PbO2 in C2/m, +3% uniaxial strain along [010], other dimensions held by DFT (PBEsol) (remark: without LO-TO splitting) → highest phonon wavenumber at q = 0 (without LO–TO splitting) 584 1/cm; vs experiment: unstrained PbO2 (P42/mnm): highest zone-centre phonon 653 cm⁻¹ (Raman)
ZrTaSi in I4/mmm, +3% shear strain between [001] and [100] by r2SCAN meta-GGA (remark: without LO-TO splitting) → highest phonon wavenumber at q = 0 (without LO–TO splitting) 353 1/cm
BaCaNi in P21/m by DFT (PBEsol) (remark: without LO-TO splitting) → highest phonon wavenumber at q = 0 (without LO–TO splitting) 182 1/cm
SrCdCu4O6 in Pmm2, +1.2% biaxial strain in the (001) plane by DFT (PBEsol) (remark: without LO-TO splitting) → highest phonon wavenumber at q = 0 (without LO–TO splitting) 609 1/cm
BaAgGaGe2 in I-4m2 by DFT (PBEsol) (remark: without LO-TO splitting) → highest phonon wavenumber at q = 0 (without LO–TO splitting) 210 1/cm
Zr6NiIn2 in P-62m by r2SCAN meta-GGA (remark: without LO-TO splitting) → highest phonon wavenumber at q = 0 (without LO–TO splitting) 209 1/cm
monoclinic Ba4PtP in P2/m, monoclinic, ε_biax = +1% in the (010) plane, all other strains zero by r2SCAN meta-GGA (remark: without LO-TO splitting) → highest phonon wavenumber at q = 0 (without LO–TO splitting) 206 1/cm
HfCo2ZnGe2 in P-3m1 by MACE-MPA-0 (machine-learned potential) (remark: without LO-TO splitting) → highest phonon wavenumber at q = 0 (without LO–TO splitting) 244 1/cm
trigonal Mo2S2SeTe in P3m1, trigonal by r2SCAN+rVV10 (remark: without LO-TO splitting) → highest phonon wavenumber at q = 0 (without LO–TO splitting) 386 1/cm
tetragonal SrPdAl3 in I4mm, tetragonal, applied [001]–[110] shear of +2.25% by PET-OMat-S (machine-learned potential) (remark: without LO-TO splitting) → highest phonon wavenumber at q = 0 (without LO–TO splitting) 290 1/cm
kesterite Cu2ZnGeS4 in I-4, tetragonal by HSE06 hybrid DFT (remark: without LO-TO splitting) → highest phonon wavenumber at q = 0 (without LO–TO splitting) 382 1/cm
tetragonal AgAlGeO4 in I-4, tetragonal by PET-OMAD-S (machine-learned potential) (remark: without LO-TO splitting) → highest phonon wavenumber at q = 0 (without LO–TO splitting) 839 1/cm
tetragonal GaAl4As2P3 in I-4m2, tetragonal by DFT (PBEsol) (remark: without LO-TO splitting) → highest phonon wavenumber at q = 0 (without LO–TO splitting) 450 1/cm
rhombohedral Cd3Zn4Se7 in R3m, rhombohedral, -1% (0001) biaxial strain by r2SCAN meta-GGA (remark: without LO-TO splitting) → highest phonon wavenumber at q = 0 (without LO–TO splitting) 242 1/cm
monoclinic BaTiAs2O8 in C2/m, monoclinic by DFT (PBEsol) (remark: without LO-TO splitting) → highest phonon wavenumber at q = 0 (without LO–TO splitting) 916 1/cm
rhombohedral In3Ga3AlP7 in R3m, rhombohedral by PET-MAD-S 1.6 (machine-learned potential) (remark: without LO-TO splitting) → highest phonon wavenumber at q = 0 (without LO–TO splitting) 448 1/cm